{"compound": "WN", "space_group": "Pnma", "method": "DFT (PBEsol)", "volume per atom [Å³ per atom]": 10.0, "experiment": "WN (P-6m2): volume 10.23 Å³/atom (diffraction)"}